With M11, we obtain for Zn$_{2}$SnSiW$_{2}$O$_{12}$ (No. 147) a calculated bandgap energy of 9.39 eV.
With HSEsol, we obtain for Fe2Si8As3P5 (P1) (P1 order with 53% unlike pairs) a calculated bandgap energy of 1.77 eV.
With HSE06, we obtain for RbCuSe (No. 194) a calculated bandgap energy of 1.35 eV.
Calculations on BaCu$_{2}$TiS$_{4}$ (No. 23) (at 1.5 GPa) with evGW@r2SCAN yield a calculated bandgap energy of 2.15 eV.
With optB88-vdW, we obtain for Hf4CN3 (C2/c) (+3% shear strain between [010] and [100]) a calculated bandgap energy of 0.00 eV.
With r2SCAN, we obtain for a sheet of TiS2 (+2% biaxial strain in its plane) a calculated bandgap energy of 0.58 eV.
Calculations on TaRh (No. 129) with PBEsol yield a calculated bandgap energy of 0.00 eV. As measured, TaRh (phase not stated) has a band gap of 0 eV (a metal, no gap).
Calculations on MoO2 (Pbcn) with HSEsol yield a calculated bandgap energy of 0.00 eV.
Calculations on tetragonal calcium titanate (+1.5% uniaxial strain along [110], other dimensions held) with CAM-B3LYP yield a calculated bandgap energy of 6.84 eV. Measurements on unstrained CaTiO3 (perovskite, Pnma) find a band gap of 3.5 eV (approximate).
With BEEF-vdW, we obtain for Ta4Nb7 (P-1) (-0.5% biaxial strain in the (001) plane) a calculated bandgap energy of 0.00 eV.
With HSE06, we obtain for zircon-type lutetium orthovanadate (-3% biaxial strain in the (001) plane) a calculated bandgap energy of 4.53 eV. Experiment gives unstrained LuVO4 (I41/amd) a band gap of 3.87 eV (luminescence excitation spectra).
Calculations on ordered AlP$_{0.5}$As$_{0.5}$ (No. 160) (-2.4% biaxial strain in the (10-10) plane) with HSE06 yield a calculated bandgap energy of 1.81 eV.